First-principles data

At the PBE level, V3CdN (Pm-3m) shows a calculated energy band gap of 0.00 eV.
According to SevenNet-0 (machine-learned potential), ScFeGe (P-62m) has an E_form of -0.62 eV/atom.
According to PBE, AlGa2AsSb2 (Imm2) has an E_form of -0.22 eV/atom.
At the MACE-MPA-0+D3(BJ) (machine-learned potential) level, In2CrO6 (P-31m) (-3% uniaxial strain along [0001]) shows an E_strain of 4.283 meV atom⁻¹ and a uniaxial stress σ (positive in tension) of -3.629 GPa.
According to PET-OMAD-S (machine-learned potential), YGa2AlN4 (yttrium gallium aluminum nitride) (P2/m) has a Hill shear modulus of 99.13 GPa, a Hill Young's modulus E_H of 252.8 GPa, a polycrystalline Poisson's ratio ν (Hill average) of 0.275, a longitudinal sound speed in the polycrystalline material of 7.196 km s⁻¹, a transverse acoustic velocity v_T in polycrystalline form of 4.008 km s⁻¹ and a Debye temperature Θ_D from the average sound velocity of 607.3 K.
At the r2SCAN level, ZrSiO4 (Pmc21) (remark: doubtful) shows a hole conductivity effective mass (directional harmonic mean) of 3.202 m0.
According to r²SCAN+D3(BJ), β-H2CdO2 ((0001) plane strained biaxially by +0.5%) has a cell volume per atom of 9.8 Å³ per atom. When unstrained H2CdO2 (Cm) is measured, the volume is 9.85 Å³/atom (diffraction).
According to PBE+D3(BJ), InAlAsBi (Pmm2) (on the lattice of InAlAsSb) (remark: doubtful) has a Hill shear modulus of 23.69 GPa, a Hill Young's modulus E_H of 62.74 GPa, a polycrystalline Poisson's ratio ν (Hill average) of 0.324, a longitudinal sound speed in the polycrystalline material of 3.851 km s⁻¹, a transverse acoustic velocity v_T in polycrystalline form of 1.964 km s⁻¹ and a Debye temperature Θ_D from the average sound velocity of 213.8 K.
At the PW91 level, CsMn2P2 (cesium manganese phosphide) (I4/mmm) ((001) plane strained biaxially by -1.6%) shows a magnetic moment per atom of 0.70 Bohr magnetons per atom.
At the rev-vdW-DF2 level, HfZrSiPd (Pm) (on the lattice of HfZrSiGe) shows a density of states within about 0.2 eV of the Fermi energy of 0.748 states/eV per atom.
At the MACE-MPA-0 (machine-learned potential) level, Mg2CdZnO4 (P4/mmm) (-1.5% biaxial strain in the (100) plane, other dimensions held) shows an E_strain of 5.418 meV atom⁻¹ and an average in-plane normal stress (+ tensile, − compressive) of -5.520 GPa.
At the rigid-ion Morse (force field) level, Ba3ZrSn2O9 (barium zirconium tin oxide) (P4/mmm) shows a K_0 of 163 GPa.
According to PBE, the La-Ir-In compound LaIrIn5 (P4/mmm) ((001) plane strained biaxially by -0.8%) has a cell volume per atom of 24.7 Å³ per atom.
At the HSE06 level, Li3VO4 (lithium vanadium oxide) (Pmn21) shows a calculated energy band gap of 5.59 eV. As measured, Li3VO4 (Pmn21) has an optical gap of 3.87 eV (single crystal, UV-visible transmission edge).
According to MACE-MPA-0 (machine-learned potential), BiCuSCl2 (Cmcm) (-1% axial strain in the [010] direction) has a cell volume per atom of 22.7 Å³ per atom. In the lab, unstrained BiCuSCl2 (Cmcm) shows a volume of 21.81 Å³/atom (diffraction).
At the vdW-DF2 level, γ-InSe (P = 4.5 GPa) shows a cell volume per atom of 29.8 Å³ per atom.
According to SevenNet-0 (machine-learned potential), HfNbCo2Si2 (hafnium niobium cobalt silicide) (Pmc21) has a cell volume per atom of 14.0 Å³ per atom.
According to PBEsol, the Ir-Pt-Cu compound IrPtCu (P3m1) has a cell volume per atom of 13.6 Å³ per atom.
At the PBEsol level, NbWO4 (niobium tungsten oxide) (Pmn21) ((001) plane strained biaxially by +2.4%) shows a density of states within about 0.4 eV of the Fermi energy of 0.457 states/eV per atom.
According to revTPSS, the Mn-Pt-Ni-In compound MnPtNiIn (F-43m) has a density of states within about 0.2 eV of the Fermi energy of 0.580 states/eV per atom, a mean Fermi velocity ⟨v_F⟩ of 5.602 10⁵ m/s, a degree of spin polarisation around E_F of -30.01 % and a largest local magnetic moment (spin contribution) of 3.710 μB.
According to PBEsol, RbCdBr3 (Pm-3m) (remark: doubtful) has a hole conductivity effective mass (directional harmonic mean) of 0.464 m0.
According to PET-MAD-S 1.6 (machine-learned potential), LiGaTe2 (lithium gallium telluride) (R3m) (remark: doubtful: it includes the strain energy of another functional's geometry) has an E_form of -0.27 eV/atom.
At the PET-OMAD-S (machine-learned potential) level, K2AuP (Cmcm) shows an E_form of -0.47 eV/atom.
According to PBE, an atomically thin sheet of HfTiZr2Te8 (hafnium titanium zirconium telluride) has an E_form of -0.81 eV/atom.
At the PBE level, TaGe (tantalum germanide) (F-43m) (remark: without LO-TO splitting) shows a highest optical phonon frequency at Γ of 234 1/cm.
According to PET-OMAD-S (machine-learned potential), GeO2 (R32) has a cell volume per atom of 18.8 Å³ per atom. In experiments on GeO2 (P42/mnm), the volume is 9.20 Å³/atom (diffraction).
At the PBEsol level, ScIn2GaO6 (scandium indium gallium oxide) (R3) shows a lowest zone-center optical phonon frequency (negative if imaginary) of 141.1 1/cm.
According to SevenNet-l3i5 (machine-learned potential), anatase TiO2 (I41/amd) ((100) plane strained biaxially by -1%) has a lowest zone-center optical phonon frequency (negative if imaginary) of 91.30 1/cm.
At the r2SCAN level, LaLuAl2O6 (lanthanum lutetium aluminum oxide) (P-3m1) (P = 12 GPa) shows a cell volume per atom of 11.6 Å³ per atom.
At the PBE0@PBE level, CsKMgS2 (cesium potassium magnesium sulfide) (P-4m2) shows a calculated E_g^dir of 4.102 eV.
At the PBE level, ScVC2 (R-3m) (+2.4% biaxial strain in the (10-10) plane) shows a density of states within about 0.2 eV of the Fermi energy of 0.227 states/eV per atom, a mean Fermi velocity ⟨v_F⟩ of 4.148 10⁵ m/s, an E_strain of 16.08 meV atom⁻¹ and an average in-plane normal stress (+ tensile, − compressive) of 10.24 GPa.
According to PBE, Mn2S3 (manganese sulfide) (R-3c) (remark: not the ground state) has a cell volume per atom of 15.0 Å³ per atom.